platinum aluminum silicide Pt2Al3Si (Cmc2_1, No. 36) / DFT-r2SCAN / net moment 0.00 μB per atom
cuprous ferrite (P3_221, No. 154) / DFT-HSE06 / net moment 0.00 μB per atom [measured: CuFeO2 (delafossite, rhombohedral, R-3m): saturation moment per atom 1.25 μB (powder, in a saturating field, 8 K, pulsed-field magnetization)]
calcium niobium sulfide CaNb2S6 (P-62m, No. 189) / DFT-r2SCAN / net moment 0.00 μB per atom
Cu3VS3 (P42/mnm) / r²SCAN+rVV10 / net moment 0.00 μB per atom
Zr2CO2 (R-3m, No. 166) / r²SCAN+rVV10 / net moment 0.00 μB per atom
Cu4CoSc2AlF24 (P2/m, No. 10) / r²SCAN+U (remark: the magnetic order is undecided) / net moment 0.12 μB per atom
copper cadmium oxide CuCdO2 (Cmme, No. 67) / r²SCAN+U / net moment 0.00 μB per atom
keutschite (AgCu2AsS4) / DFT-HSE06 / net moment 0.00 μB per atom
Sc2TiAl (Cmcm) / DFT-r2SCAN (remark: the magnetic order is undecided) / net moment 0.00 μB per atom
rubidium titanium iridium oxide Rb2TiIr3O12 (R-3m, No. 166) / DFT-r2SCAN / net moment 0.00 μB per atom
FeTa2Te6 (C2/m) / r²SCAN+rVV10 / net moment 0.20 μB per atom
SiO (Pnma) / r²SCAN+rVV10 / net moment 0.00 μB per atom
MnPdGe2 (P31m) / DFT-r2SCAN (remark: the magnetic order is undecided) / net moment 0.93 μB per atom
magnesium niobium silicide MgNb2Si (Cm, No. 8) / DFT-r2SCAN / net moment 0.00 μB per atom
aluminum carbide Al7C (P3, No. 143) / DFT-r2SCAN / net moment 0.00 μB per atom
rubidium nitride RbN (P4/nmm, No. 129) / DFT-r2SCAN / net moment 0.00 μB per atom
magnesium fluoride (Pa-3, No. 205) / r²SCAN0 / net moment 0.00 μB per atom
zinc scandium sulfide Zn2Sc2S5 (P-3m1, No. 164) / r²SCAN+rVV10 / net moment 0.00 μB per atom
lanthanum magnesium gallium oxide LaMg2GaO5 (P-1, No. 2) / DFT-r2SCAN / net moment 0.00 μB per atom
copper vanadium oxide CuV6O15 (Fmm2, No. 42) / DFT-r2SCAN (remark: the magnetic order is undecided) / net moment 0.02 μB per atom
lanthanum scandium nitride La2ScN3 (P1, No. 1) / DFT-r2SCAN / net moment 0.00 μB per atom
Ca-Mn-Al compound Ca2MnAl3 (P4_332, No. 212) / DFT-r2SCAN / net moment 0.00 μB per atom
iridium platinum phosphide Ir3Pt2P2 (Pmmn, No. 59) / r²SCAN+rVV10 / net moment 0.00 μB per atom
La2GeTe4 (P4/mmm, No. 123) / r²SCAN+rVV10 / net moment 0.00 μB per atom
MnSi2B2O8 (P-31c, No. 163) / r²SCAN+U (remark: the magnetic order is undecided) / net moment 0.38 μB per atom
ZnMn2SiS5 (Cmm2, No. 35) / r²SCAN+rVV10 / net moment 0.00 μB per atom
TcMn2C (Cmcm) / DFT-r2SCAN / net moment 0.00 μB per atom
tin vanadium oxide SnV2O5 (C2/c, No. 15) / r²SCAN+U / net moment 0.00 μB per atom
Sr2Cu8Fe6O15 (C2) / r²SCAN+U / net moment 0.00 μB per atom
cobalt nickel arsenide Co2NiAs (Cmcm, No. 63) / DFT-r2SCAN (remark: the magnetic order is undecided) / net moment 0.82 μB per atom
nickel aluminum germanide NiAlGe2 (P-3m1, No. 164) / DFT-r2SCAN / net moment 0.00 μB per atom
carbon dioxide (P4_2/mnm, No. 136) / DFT-r2SCAN / net moment 0.00 μB per atom